Simulation summary

ordered Ta0.5Nb0.5N in Pmma by HSEsol+SOC -> volume per atom 10.3 A^3/atom
Ta2Mn3Al in P4/mmm, (110) plane strained biaxially by -3.6% by optB86b-vdW -> DOS within ~0.2 eV of EF 0.829 states/eV per atom, spin polarisation in the vicinity of the Fermi level -64.32 %, max. atomic spin moment ms 0.797 μ_B, E_strained − E_unstrained 46.69 meV per atom, average in-plane stress (tensile positive) -16.60 GPa
CGeSi3 in Imm2 by GGA-PBEsol -> formation energy from the elements 0.16 eV per atom
Sn2TiO4 in P4_2/mbc, (001) plane strained biaxially by +1.5% by HSE -> calculated smallest valence-to-conduction band gap at the same k-point 2.089 eV; vs experiment: unstrained Sn2TiO4 (P42/mbc): band gap = 1.5 eV (powder, surface photovoltage spectroscopy)
Sr2Fe4GeP3 in Amm2 by vdW-DF-C09 (remark: doubtful: it includes the strain energy of another functional's geometry) -> formation energy from the elements -0.75 eV per atom
Zr3MoCo2Cu2 in P4mm by LDA -> DOS within ~0.2 eV of EF 0.678 states/eV per atom
Zn2CdO3 in Cmc2_1 by MS-B86bl (remark: doubtful: it includes the strain energy of another functional's geometry) -> formation energy from the elements -1.13 eV per atom
RhPtNiGa in F-43m by HSE -> calculated band gap Eg 0.00 eV
CuGaSi2O6 in R3 by r²SCAN -> volume per atom 8.9 A^3/atom
Ba4CuAuSi6 in Fmm2 by HSE -> volume per atom 25.7 A^3/atom
rock salt TiC in Fm-3m by SCAN -> DOS within ~0.2 eV of EF 0.128 states/eV per atom
CuGa2AlO5 in P3m1 by rev-vdW-DF2 -> volume per atom 10.7 A^3/atom
SeS in P1 by r2SCAN+D3(BJ) (remark: doubtful: it relaxed to a cell whose proportions differ from the given one's by over 8%) -> directionally averaged hole effective mass (harmonic mean) 0.566 m_e
Fe12Si5 in R32 by r²SCAN -> formation energy from the elements -0.18 eV per atom
Cu3AuSn6 in R-3m, -2% axial strain in the [0001] direction by HSE -> DOS within ~0.2 eV of EF 0.347 states/eV per atom, E_strained − E_unstrained 2.076 meV per atom, axial stress under uniaxial loading (tensile positive) -1.606 GPa
CaS2 in Pna2_1 by HSE -> calculated band gap Eg 3.27 eV
CSe2 in Pa-3, at a pressure of 1 GPa by HSE06+D3 -> mass per unit volume 3.245 g/cm³, average distance from each atom to its closest neighbor 1.686 Å, minimum nearest-neighbour distance for C 1.686 Å
In2Ga4TeS3Se2 in Cm, +4.5% [010]/[001] shear strain by HSE06+D3 -> calculated band gap Eg 1.97 eV
C14H12Cl6Si2 in P-1, at 0.5 GPa by r2SCAN+D3(BJ) -> calculated smallest valence-to-conduction band gap at the same k-point 4.404 eV
Ag2Zn3Ga3 in R32 by HSE (remark: without LO-TO splitting) -> maximum zone-center phonon frequency (no LO-TO splitting) 248 1/cm
ordered InP0.5As0.375Sb0.125 in P3m1 by MACE-MPA-0 (machine-learned potential) -> volume per atom 28.8 A^3/atom
Fe14CoNi in I4/mmm by GGA-PBEsol -> net magnetization 2.22 μ_B/atom
KTlCa2Br6 in R3, at the lattice parameters of KTlPb2Br6 by AM05 -> calculated smallest valence-to-conduction band gap at the same k-point 4.267 eV
Ge2Bi2Te5 in P1, P1-ordered, unlike-pair fraction 44% by PET-OMat-S (machine-learned potential) -> energy relative to the Cm ordering -1.874 meV per atom
TiMoSe4 in Cmm2, at the lattice parameters of WMoSe4 by vdW-DF-cx -> DOS within ~0.2 eV of EF 0.604 states/eV per atom
IF5 in Cmc2_1, at a pressure of 4 GPa by CAM-B3LYP -> calculated smallest valence-to-conduction band gap at the same k-point 9.228 eV
ZrIrCuAl in P4/nmm by r²SCAN -> mass per unit volume 9.949 g/cm³, average distance from each atom to its closest neighbor 2.622 Å
LaFeSi in P4/nmm, (100) plane strained biaxially by +3% by LDA -> DOS within ~0.2 eV of EF 0.929 states/eV per atom
Sc6Bi2SbTe3 in C2/m by PET-OMat-S (machine-learned potential) -> bulk modulus 58 GPa
CO2-III in Cmce, at 6 GPa by HSE06+D3 -> CBM effective mass 1.15 m_e
GeSe2 in P3121 by GGA-PBEsol -> directionally averaged hole effective mass (harmonic mean) 0.624 m_e
ordered Ba0.5Sr0.5Se0.75Te0.25 in Pmmm, (001) plane strained biaxially by -2% by SevenNet-0 (machine-learned potential) -> E_strained − E_unstrained 6.411 meV per atom, average in-plane stress (tensile positive) -1.449 GPa